Calculated properties

* LuMn2O5(OH) (space group Cm), pH: 14: a Pourbaix diagram (r2SCAN, with tabulated energies of ions and oxides) maximum aqueous decomposition free energy ΔG_pbx between 0.6 and 1.5 V at pH 14 0.12 eV per atom, maximum percentage of non-O, non-H atoms lost to dissolution or gas evolution at pH 14 from 0.6 to 1.5 V 67 %, Pilling–Bedworth ratio for the O-containing solids formed at the material's least stable point from 0.6 to 1.5 V at pH 14 0.7